Computed values

1T-SnSe2 (P-3m1, trigonal) by rev-vdW-DF2 (remark: without LO-TO splitting) → ω_max(Γ) 236 cm-1
PbSiGe2 (P3m1, trigonal) by DFT (PBE) (remark: without LO-TO splitting) → ω_max(Γ) 347 cm-1
rutile SnO2, +0.75% uniaxial strain along [100] by PW91 (remark: without LO-TO splitting) → ω_max(Γ) 720 cm-1; vs measured: unstrained SnO2 (rutile, P42/mnm): highest zone-centre phonon = 777 cm⁻¹ (single crystal, B2g mode)
GaZn2AgS4 (Pmn2_1, orthorhombic) by PET-OMAD-S (machine-learned potential) (remark: without LO-TO splitting) → ω_max(Γ) 359 cm-1
RuGe (Pm-3m, cubic) by DFT (PBE) (remark: without LO-TO splitting) → ω_max(Γ) 155 cm-1
alpha-AlLiO2, -1.5% uniaxial strain along [0001] by DFT (PBE) (remark: without LO-TO splitting) → ω_max(Γ) 705 cm-1
Hf2SiN4 (Pm) by PET-OMAD-S (machine-learned potential) (remark: without LO-TO splitting) → ω_max(Γ) 941 cm-1
Ti (P6/mmm, hexagonal) by rVV10 (remark: without LO-TO splitting) → ω_max(Γ) 220 cm-1
zinc-blende SiGe (F-43m), +1.5% biaxial strain in the (001) plane, other dimensions held by DFT (PBEsol) (remark: without LO-TO splitting) → ω_max(Γ) 395 cm-1; vs measured: Si0.5Ge0.5 (diamond-type random alloy, Fd-3m): highest zone-centre phonon = 490 cm⁻¹ (film, 300 K, Raman scattering)
rock-salt NaH, -2.25% biaxial strain in the (001) plane by DFT (PBEsol) (remark: without LO-TO splitting) → ω_max(Γ) 598 cm-1; vs measured: unstrained NaH (Fm-3m): highest zone-centre phonon = 500.3 cm⁻¹ (powder, zone-centre TO phonon)
graphite (C) (P63/mmc), +3.38% shear strain between [1-100] and [11-20] by rVV10 (remark: without LO-TO splitting) → ω_max(Γ) 1573 cm-1; vs measured: unstrained C (graphite, P63/mmc): highest zone-centre phonon = 1588 cm⁻¹ (E2u intralayer mode, IR active, infrared reflectance)
Be2TiGeO6 (R3) by DFT (PBE) (remark: without LO-TO splitting) → ω_max(Γ) 778 cm-1
Zn3SiO5 (R3m) by rigid-ion Morse (force field) (remark: without LO-TO splitting) → ω_max(Γ) 1067 cm-1
Sr2ZrSnO6 (Amm2) by MACE-MPA-0 (machine-learned potential) (remark: without LO-TO splitting) → ω_max(Γ) 735 cm-1
BO2N, sheet, +1% uniaxial strain in its plane, at right angles to a shortest lattice vector by rev-vdW-DF2 (remark: without LO-TO splitting) → ω_max(Γ) 1284 cm-1
LiMgN (Pnma), -4.5% biaxial strain in the (100) plane by DFT (PBEsol) (remark: without LO-TO splitting) → ω_max(Γ) 676 cm-1
Ru4N (Pm-3m, cubic) by DFT (PBEsol) (remark: doubtful; without LO-TO splitting) → ω_max(Γ) 450 cm-1
AlInO3 (R3m, rhombohedral), -2.25% biaxial strain in the (10-10) plane, other dimensions held by DFT (PBE) (remark: without LO-TO splitting) → ω_max(Γ) 680 cm-1
NiHfGe (F-43m, cubic), +2% biaxial strain in the (001) plane, other dimensions held by MACE-MPA-0+D3(BJ) (machine-learned potential) (remark: without LO-TO splitting) → ω_max(Γ) 215 cm-1
HgCdSTe (R3m, rhombohedral) by Stillinger-Weber (force field) (remark: without LO-TO splitting) → ω_max(Γ) 328 cm-1
FeVO3 (R3, rhombohedral) by PET-OMat-S (machine-learned potential) (remark: without LO-TO splitting) → ω_max(Γ) 755 cm-1
Zn3InAlO6 (R3m) by r2SCAN meta-GGA (remark: without LO-TO splitting) → ω_max(Γ) 697 cm-1
Ga3Al3P4As2 (Pmm2) by SevenNet-l3i5 (machine-learned potential) (remark: without LO-TO splitting) → ω_max(Γ) 410 cm-1
Ru4Ni3 (I4/mmm, tetragonal) by MACE-MPA-0 (machine-learned potential) (remark: without LO-TO splitting) → ω_max(Γ) 226 cm-1
OsPb (P213) by r2SCAN meta-GGA (remark: without LO-TO splitting) → ω_max(Γ) 177 cm-1
AlCN2 (P6_3/mmc, hexagonal) by PET-OMAD-S (machine-learned potential) (remark: without LO-TO splitting) → ω_max(Γ) 1878 cm-1
SnSi11 (P-4m2, tetragonal), +3% biaxial strain in the (001) plane, other dimensions held by r2SCAN meta-GGA (remark: without LO-TO splitting) → ω_max(Γ) 475 cm-1
TiGeO4 (F-43m, cubic) by MACE-MPA-0+D3(BJ) (machine-learned potential) (remark: without LO-TO splitting) → ω_max(Γ) 945 cm-1
ZrO2 (P4_2/nmc, tetragonal), -3.6% biaxial strain in the (001) plane, other dimensions held by CHGNet 0.3.0 (machine-learned potential) (remark: without LO-TO splitting) → ω_max(Γ) 640 cm-1; vs measured: unstrained ZrO2 (tetragonal, P42/nmc): highest zone-centre phonon = 648 cm⁻¹ (powder, Raman spectroscopy)
alpha-SnO (P4/nmm, tetragonal), +1.5% biaxial strain in the (001) plane by PBE+D3(BJ) (remark: without LO-TO splitting) → ω_max(Γ) 425 cm-1
WZ AlAs, -3% biaxial strain in the (10-10) plane by GFN1-xTB (tight binding) (remark: without LO-TO splitting) → ω_max(Γ) 378 cm-1; vs measured: unstrained AlAs (zinc blende, F-43m): highest zone-centre phonon = 363 cm⁻¹ (Raman)
YLaMgO4 (I4mm, tetragonal) by MACE-MPA-0 (machine-learned potential) (remark: without LO-TO splitting) → ω_max(Γ) 732 cm-1